First-principles data

compound  symmetry  system  lab value  functional  computed band gap [eV]
Sr3TaNbO8  R3m, no. 160  -  -  HSE06  5.80
(101)-oriented Mg2Y3Sc surface  P4/mmm, no. 123  13.9 Å film  -  HSE06  0.00
WPt2Al4  C2/m, no. 12  -  -  OFR2  0.00
(101)-oriented Ti3MoCo2 surface  P4/mmm, no. 123  8.6 Å film  -  HISS  0.00
(001)-oriented Ti4MnSe8 surface  F-43m, no. 216  15.5 Å film  -  r2SCAN  0.00
(100)-oriented TaMo surface  C2/m, no. 12  7.9 Å film  -  LDA  0.00
Pt2Ag3  R-3m  (10-11) surface, 9.6 Å film  -  PBEsol  0.00
Hf5Ru4Zn  P4/mmm, no. 123  -  -  HSE06  0.00
Cr2Ga2Se5S  Cm  -  -  HSE06  1.20
Ca2ScPd3  P4/mmm  (101) surface, 9.6 Å film  -  r2SCAN  0.00
MgI2  P3m1, no. 156  2D sheet, 4 layers  -  GW (G₀W₀@r2SCAN)  5.75
(010)-oriented CoPS surface  Pmn21, no. 31  8.7 Å film  bulk CoPS (pyrite-type derivative, tetragonal): band gap = 0.4 eV (298 K)  r2SCAN  0.00
(11-20)-oriented MgHf4InN2 surface  P-6m2, no. 187  4.8 Å film  -  HSE06  0.00
Ni3SnSe4  Amm2, no. 38  -  -  HSE06  0.00
CeRh2B2C  I4/mmm  (100) surface, 5.7 Å film  bulk CeRh2B2C (I4/mmm): band gap = 0 eV (a metal, no gap)  PBEsol  0.00
(110)-oriented Zr2AuAg surface  P4/mmm, no. 123  4.3 Å film  -  HSE06  0.00
Zr4Rh4In3Ga  Imm2  -  -  PBEsol  0.00
Hf2SnS6  P-31m  sheet, 3 layers  -  r2SCAN+rVV10  1.13
Pd2In  Pnma, no. 62  -  -  HSE06  0.00
(10-10)-oriented BaZrPd2Sb2 surface  P-3m1, no. 164  11.8 Å film  -  r2SCAN+SOC  0.00
MgYAl4  -  (100) film, about 9 Å thick ({11-20} on the underlying hexagonal axes), with Zn for the outermost Mg  -  HSE06  0.00
InAlAsSb  Pmn21  (100) surface, 6.5 Å film  -  HSE12  1.63
CsBr  P63/mmc, no. 194  -  CsBr (Pm-3m): band gap = 7.3 eV  PBEsol+SOC  3.79
SrYCuSeTe2  Cmcm, no. 63  -  -  HSE06  1.38
YPt2Ga  -  (10-10) film, about 11 Å thick (on the ordered crystal's own axes)  -  v2-sregTM  0.00
CoIr3Sb4P4  P1  -  -  HSE06  1.08
LiBa4B3N6  Im-3m, no. 229  -  -  HSE06  3.27
(110)-oriented TiRuRhZn surface  F-43m, no. 216  4.3 Å film  -  HSE06  0.00
(001)-oriented WRh2 surface  I41/amd, no. 141  17.2 Å film  -  r2SCAN+SOC  0.00
CdSe  P42/mnm  (001) surface, 10.8 Å film  bulk CdSe (P63mc): band gap = 1.7 eV (bulk)  HSEsol  2.01
SrAu2AgAl2  -  (11-20) film, about 9 Å thick, with Li for the outermost Ag  -  mBEEF  0.00
Ca3PdAl3Ge2  P-62m  (10-10) surface, 12.0 Å film  -  r2SCAN+SOC  0.00